{"formula": "orthorhombic CdMg2Se2Te(100) slab", "sg": "Cmc21, #36", "case": "film thickness 13.0 Å", "xc": "r2SCAN meta-GGA", "calculated smallest direct gap [eV]": 2.757}
{"formula": "rhombohedral Al4AsGaSb4", "sg": "R3m, #160", "xc": "HSE06 hybrid DFT", "calculated smallest direct gap [eV]": 0.407, "hole mass (harmonic mean over directions) [m_e]": 0.170}
{"formula": "rhombohedral calcium nitride bromide(11-20) slab", "sg": "R-3m, #166", "case": "film thickness 7.3 Å", "xc": "HSE06@PBE", "calculated smallest direct gap [eV]": 2.113}
{"formula": "LaCoPoO6", "sg": "P312", "xc": "HISS", "calculated smallest direct gap [eV]": 3.495}
{"formula": "orthorhombic BiLaO3(100) slab", "sg": "Pnma, #62", "case": "film thickness 9.7 Å", "xc": "HSE06 hybrid DFT", "calculated smallest direct gap [eV]": 3.400}
{"formula": "monoclinic As3Ga5PSb(010) slab", "sg": "Cm, #8", "case": "film thickness 8.1 Å", "xc": "HSE06 hybrid DFT", "calculated smallest direct gap [eV]": 1.810}
{"formula": "monoclinic BK3P2(110) slab", "sg": "C2/c, #15", "case": "film thickness 6.2 Å", "xc": "r2SCAN meta-GGA", "calculated smallest direct gap [eV]": 1.857}
{"formula": "rhombohedral LuS2Tl(11-20) slab", "sg": "R-3m, #166", "case": "film thickness 3.9 Å", "xc": "HSE06 hybrid DFT", "calculated smallest direct gap [eV]": 3.334}
{"formula": "monoclinic MoS2Te2W", "sg": "P2/m, #10", "xc": "HISS", "calculated smallest direct gap [eV]": 1.761}
{"formula": "Li2SrSe2", "sg": "P-3m1", "case": "(11-20) surface, 10.7 Å film", "xc": "DFT (PBEsol)", "calculated smallest direct gap [eV]": 2.663}
{"formula": "tetragonal cuprous oxide(101) slab", "sg": "P43212, #96", "case": "film thickness 7.0 Å", "lab value": "bulk Cu2O (Pn-3m): band gap 2.1 eV (direct)", "xc": "DFT (PBEsol)", "remark": "doubtful: the cells may differ in a second way, such as a distortion that only some of them made, so their differences needn't come from the stated change", "calculated smallest direct gap [eV]": 0.929}
{"formula": "monoclinic Hg5SeTe4(010) slab", "sg": "Cm, #8", "case": "film thickness 4.6 Å", "xc": "r2SCAN meta-GGA", "calculated smallest direct gap [eV]": 1.500}
{"formula": "rhombohedral Br3LiSn(11-20) slab", "sg": "R3c, #161", "case": "film thickness 3.6 Å", "xc": "GW (G0W0@r2SCAN)", "calculated smallest direct gap [eV]": 6.710}
{"formula": "monoclinic Ba2FN2(010) slab", "sg": "C2/c, #15", "case": "film thickness 8.2 Å", "xc": "r2SCAN+SOC", "calculated smallest direct gap [eV]": 0.310}
{"formula": "rhombohedral lutetium(III) telluride(11-20) slab", "sg": "R-3, #148", "case": "film thickness 3.7 Å", "xc": "r2SCAN meta-GGA", "calculated smallest direct gap [eV]": 1.324}
{"formula": "cubic radium oxide(110) slab", "sg": "Fm-3m, #225", "case": "film thickness 10.0 Å", "xc": "DFT (PBEsol)", "calculated smallest direct gap [eV]": 1.087}
{"formula": "orthorhombic rubidium pentafluoroantimonate(001) slab", "sg": "Cmcm, #63", "case": "film thickness 16.9 Å", "xc": "HISS+SOC", "calculated smallest direct gap [eV]": 6.243}
{"formula": "monoclinic strontium titanate", "sg": "P21/m, #11", "lab value": "SrTiO3 (Pm-3m): smallest direct gap 3.74 eV (photoelectrolysis quantum efficiency)", "xc": "HSE12", "calculated smallest direct gap [eV]": 6.421}
{"formula": "RhAsTe", "sg": "P213", "case": "(001) surface, 12.3 Å film", "xc": "DFT (PBEsol)", "remark": "doubtful: the gap is so narrow that the bands may be crossed or inverted", "calculated smallest direct gap [eV]": 0.174}
{"formula": "CsLiPbSe2", "case": "(001)-oriented film, thickness: approx. 10 Å, indexing: ordered cell, substitution: K for outermost Cs", "xc": "HSE06 hybrid DFT", "calculated smallest direct gap [eV]": 2.321}
{"formula": "CdI2-type hafnium diselenide", "lab value": "smallest direct gap 2.02 eV (1T, reflectivity)", "xc": "DFT-LDA", "calculated smallest direct gap [eV]": 1.315}
{"formula": "trigonal Be2MgN2", "sg": "P-3m1, #164", "xc": "WC", "calculated smallest direct gap [eV]": 5.144}
{"formula": "orthorhombic AsLiSr(010) slab", "sg": "Pnma, #62", "case": "film thickness 4.5 Å", "xc": "DFT (PBEsol)", "calculated smallest direct gap [eV]": 0.539}
{"formula": "monoclinic BGa4NP4(010) slab", "sg": "Cm, #8", "case": "film thickness 3.6 Å", "xc": "HSE03", "calculated smallest direct gap [eV]": 2.442}